Calculations on In4Bi [P-3m1] (+1.6% uniaxial strain along [1-100]) with OFR2 yield an atomic volume of 27.0 A^3/atom.
With r²SCAN, we obtain for tetragonal HfGeO$_{4}$ (hafnium germanate) [I4$_{1}$/amd] an atomic volume of 11.6 A^3/atom. Measurements on HfGeO4 (I41/a) find a volume of 10.34 Å³/atom (diffraction).
With GGA-PBEsol, we obtain for monoclinic Bi$_{3}$SbO$_{2}$S$_{4}$ [Cm] an atomic volume of 21.7 A^3/atom.
Calculations on tetragonal TaNiGa [I4mm] with r²SCAN+rVV10 yield an atomic volume of 13.8 A^3/atom.
Calculations on monoclinic La$_{6}$As$_{2}$SbBi$_{3}$ [C2/m] with PET-MAD-S 1.6 (machine-learned potential) yield an atomic volume of 33.8 A^3/atom.
With r²SCAN, we obtain for beta-tin [I4$_{1}$/amd] (ε$_{biax}$ = -2% in the (110) plane) an atomic volume of 26.9 A^3/atom. When unstrained Sn (I41/amd) is measured, the volume is 27.05 Å³/atom (diffraction).
With GGA-PBEsol, we obtain for tetragonal Cd$_{3}$Hg$_{2}$Se$_{5}$ [I$\bar{4}$m2] an atomic volume of 28.4 A^3/atom.
Calculations on cubic MnCu$_{4}$In [F$\bar{4}$3m] with HSE yield an atomic volume of 14.4 A^3/atom.
Calculations on YScInN3 [P3m1] (-3% biaxial strain in the (0001) plane) with GGA-PBEsol yield an atomic volume of 12.1 A^3/atom.
With PET-OMat-S (machine-learned potential), we obtain for orthorhombic AgCu$_{2}$Sn [Amm2] an atomic volume of 16.3 A^3/atom.
With SevenNet-0 (machine-learned potential), we obtain for Lu2MnNi3Ge4 [C222] an atomic volume of 15.9 A^3/atom.
Calculations on tetragonal TaMo$_{4}$ [I4/mmm] with r²SCAN+SOC yield an atomic volume of 16.1 A^3/atom.
With GGA-PBEsol, we obtain for tetragonal La$_{2}$NiZnB [P4/mmm] an atomic volume of 21.6 A^3/atom.
Calculations on trigonal InGa$_{3}$P$_{2}$Sb$_{2}$ [P3m1] with r²SCAN yield an atomic volume of 25.9 A^3/atom.
Calculations on tetragonal PdPtB$_{2}$ [I$\bar{4}$m2] (external pressure of 4.5 GPa) with vdW-DF-cx yield an atomic volume of 13.3 A^3/atom.
With rev-vdW-DF2, we obtain for 3R-WSe2 [R3m] an atomic volume of 20.6 A^3/atom. In experiments on WSe2 (P63/mmc), the volume is 20.26 Å³/atom (diffraction).
Calculations on MgNbZnNi [F-43m] with LAK yield an atomic volume of 15.5 A^3/atom.
With vdW-DF2, we obtain for tetragonal HfTaCu [P4/nmm] an atomic volume of 18.7 A^3/atom.
Calculations on cubic Al$_{3}$BN$_{4}$ [P$\bar{4}$3m] with HSE yield an atomic volume of 9.2 A^3/atom.
With r²SCAN, we obtain for cubic Co$_{7}$In [Fm$\bar{3}$m] an atomic volume of 12.1 A^3/atom.
With PET-OMAD-S (machine-learned potential), we obtain for tetragonal VAgAl$_{2}$ [P4/mmm] an atomic volume of 14.9 A^3/atom.
Calculations on tetragonal LaYAl$_{2}$ [P4/mmm] with r²SCAN yield an atomic volume of 25.5 A^3/atom.
With PET-OMat-S (machine-learned potential), we obtain for NaNiO2 [P21/c] an atomic volume of 10.2 A^3/atom. In experiments on NaNiO2 (C2/m), the volume is 9.98 Å³/atom (diffraction).
Calculations on triclinic Mg$_{4}$Cd$_{2}$TeSe$_{5}$ [P1] (under uniaxial strain of +1% in the [001] direction) with GGA-PBEsol yield an atomic volume of 27.9 A^3/atom.
With SevenNet-0 (machine-learned potential), we obtain for Rb4OBrI [I4mm, #107] an atomic volume of 39.8 A^3/atom.
Calculations on CSe [Pnma] (at 1.5 GPa) with HSE06+D3 yield an atomic volume of 25.1 A^3/atom.
With r²SCAN, we obtain for triclinic Zn$_{4}$SnGe$_{3}$N$_{8}$ [P1] an atomic volume of 11.9 A^3/atom.
With optB88-vdW, we obtain for C11b Cr$_{2}$Al [I4/mmm] (ε$_{biax}$ = -1.6% in the (110) plane) an atomic volume of 12.2 A^3/atom.
Calculations on Ti2GeO [R-3m] with SevenNet-0 (machine-learned potential) yield an atomic volume of 13.2 A^3/atom.
Calculations on monoclinic InGaBAlAs$_{4}$ [Pm] with HSE12s yield an atomic volume of 21.6 A^3/atom.
Calculations on L12 FePd3 [Pm-3m] with HSE yield an atomic volume of 14.5 A^3/atom.
With HSE, we obtain for orthorhombic RuIrO$_{4}$ [Cmmm] an atomic volume of 10.3 A^3/atom.